HSE06@PBE run on Ba2H3NO6 (P-62m), +1.2% biaxial strain in the (0001) plane finished: theoretical smallest direct gap = 4.588 eV
DFT (PBEsol) run on Ta5Nb2Ru7 (P4/mmm), +3% biaxial strain in the (001) plane finished: density of states within about 0.4 eV of the Fermi energy = 1.018 states/eV per atom, average in-plane normal stress (+ tensile, − compressive) = 7.360 GPa
SevenNet-l3i5+D3(BJ) (machine-learned potential) run on Hf2PtNiGe2 (P-4m2) (remark: without LO-TO splitting) finished: highest-frequency Γ mode without LO–TO splitting = 245 1/cm
DFT (r2SCAN) run on defect chalcopyrite CdGa2Se4, +1.5% biaxial strain in the (001) plane finished: conduction-band effective mass = 0.17 mₑ [experiment: unstrained CdGa2Se4 (I-4): electron mass 0.14 m_e (single crystal, 13 K, analysis of measured exciton spectra)]
PBE+D3(BJ)+SOC run on AlN (F-43m) finished: theoretical VBM–CBM gap = 3.29 eV [experiment: band gap 5.34 eV (zincblende)]
MACE-MPA-0 (machine-learned potential) run on ScAlN2 (P3m1) finished: mean atomic volume = 12.5 Å^3/atom
rSCAN run on Ga2Te2ClI, two-dimensional (2D) nanosheet, +0.75% biaxial strain in its plane (remark: doubtful) finished: ionization potential (IP) = 6.39 eV
DFT (PBEsol) run on layered LiNbO2, +1% biaxial strain in the (0001) plane finished: average ε∞ = 8.770
DFT (PBE) run on rutile GeO2 (P4_2/mnm), -0.8% biaxial strain in the (001) plane finished: theoretical VBM–CBM gap = 2.16 eV [experiment: unstrained GeO2 (rutile, P42/mnm): band gap 4.6 eV]
DFT (PBEsol) run on GaAs (R-3m), on the lattice of GaP finished: bulk elastic modulus = 114 GPa [experiment: unstrained GaAs (phase not stated): bulk modulus 75.5 GPa (298 K, cubic, from single-crystal elastic constants)]
DFT (PBE) run on InAs (P6_3mc), on the lattice of InSb finished: wavenumber of the lowest-lying optical phonon at the Brillouin zone centre (negative if imaginary) = 46.85 1/cm
DFT (PBEsol) run on NaLiBa2As2 (P-62m) finished: orientationally averaged effective hole mass (harmonic average) = 0.244 mₑ
PET-OMAD-S+D3(BJ) (machine-learned potential) run on AlPS2Te2 (C2), +3% biaxial strain in the (001) plane finished: mean atomic volume = 26.8 Å^3/atom
PBE+D3(BJ) run on ZrTiCl8 (P2), +1.5% biaxial strain in the (001) plane, other dimensions held (remark: doubtful) finished: conduction-band effective mass = 6.03 mₑ
HSE06@PBE run on WSe2, sheet finished: EA = 3.19 eV
PET-MAD-S 1.6 (machine-learned potential) run on TaSi2C3 (P3m1) finished: G_VRH = 127.6 GPa, Young's modulus (Voigt–Reuss–Hill average) = 317.9 GPa, stiffness matrix element C11 = 407.2 GPa, stiffness matrix element C12 = 89.97 GPa, stiffness matrix element C13 = 106.5 GPa, stiffness matrix element C33 = 461.3 GPa